3C-carborundum
functional: SevenNet-l3i5+D3(BJ) (machine-learned potential)
volume: 10 Å³ per atom
lab value: volume = 10.35 Å³/atom (diffraction)

ordered Zr₀.₅Ti₀.₅Se₂ (I4̄m2)
functional: PET-OMAD-S (machine-learned potential)
volume: 23 Å³ per atom
lab value: Zr0.5Ti0.5Se2 (P2/m): volume = 23.13 Å³/atom (diffraction)